DFT results

| Compound | Symmetry | Case | experiment | Functional | Remark | Mean atomic volume [Å^3/atom] |
|---|---|---|---|---|---|---|
| Al4RuRh2 | #160 | +2% (0001) biaxial strain | - | PET-OMat-S (machine-learned potential) | - | 15.2 |
| KAsZr2O6 | Amm2 | at 6 GPa | - | r²SCAN | - | 13.7 |
| Zn7Se5Te2 | #160 | - | - | PBEsol | - | 23.9 |
| Nb2NiLaO7Cl | #123 | - | - | PET-OMat-S (machine-learned potential) | - | 15.3 |
| PbY3C | #221 | +0.8% (110) biaxial strain | - | PET-MAD-S 1.6 (machine-learned potential) | - | 24.0 |
| AlCu4Ag2 | #160 | - | - | EAM (force field) | - | 14.4 |
| Ga2AlTi6N3 | #12 | C2/m configuration, 67% heteroatomic pairs | - | PBEsol | - | 12.8 |
| MnCo4Te6 | R-3 | -1% biaxial strain in the (0001) plane | - | PBEsol | not the ground state | 18.4 |
| Al4InRu5 | #123 | - | - | PBEsol | - | 13.8 |
| Ca2In6SiGe | Amm2 | - | - | PET-OMat-S (machine-learned potential) | - | 27.3 |
| TiNaSe4 | #14 | +3% (010) biaxial strain | unstrained TiNaSe4 (P21/c): volume 23.86 Å³/atom (diffraction) | PBEsol | - | 24.4 |
| MgGa2Te4 | I422 | - | - | SevenNet-l3i5 (machine-learned potential) | - | 30.0 |
| Zn4FeMn | #71 | - | - | MACE-MPA-0 (machine-learned potential) | - | 13.8 |
| InMo3O9 | #183 | +1.2% [0001] uniaxial strain | - | PBEsol | - | 14.2 |
| LaCu2NaP2 | #164 | - | - | r²SCAN | - | 19.0 |
| TiReSe4 | #65 | - | - | PBEsol | - | 20.9 |
| Be2Ge2P3Sb | #5 | - | - | PET-MAD-S 1.6 (machine-learned potential) | - | 19.3 |
| Hf5SnN8 | F-43m | - | - | r²SCAN | - | 13.2 |
| W3Ti2Zr2N7 | #160 | - | - | PET-OMat-S (machine-learned potential) | - | 10.6 |
| AlBaBr6 | #225 | under 6 GPa pressure | - | LDA | - | 35.7 |
| NbBiO4 | #36 | -0.75% (001) biaxial strain | unstrained NbBiO4 (P-1): volume 13.55 Å³/atom (diffraction) | r²SCAN | - | 13.7 |
| SnSiO3 | #160 | - | - | BLYP+D3(BJ) | doubtful | 10.3 |
| ZrSc2PbO6 | #155 | - | - | PBEsol | - | 12.6 |
| POF | P21 | - | - | rVV10 | - | 15.9 |
| CrPd12 | Im-3 | - | - | PBEsol | not the ground state | 14.8 |
| TaV2Ni6Mg3 | Cmmm | - | - | r2SCAN+rVV10 | - | 12.9 |
| PdIr4Nb5 | #123 | +2% [001] uniaxial strain | - | PBEsol | - | 15.7 |
| IrCoSb2O8 | #2 | +1.5% (010) biaxial strain | - | PBEsol | - | 11.4 |
| W2MoSe3Te3 | #156 | - | - | r2SCAN+rVV10 | - | 23.3 |
| Fe6HfGe6 | #191 | - | volume 13.47 Å³/atom (diffraction) | PET-OMat-S (machine-learned potential) | - | 13.7 |
| PtPd5Y2Si | #8 | - | - | r²SCAN | - | 17.5 |
| CuLaSb | #194 | - | - | r²SCAN | - | 24.9 |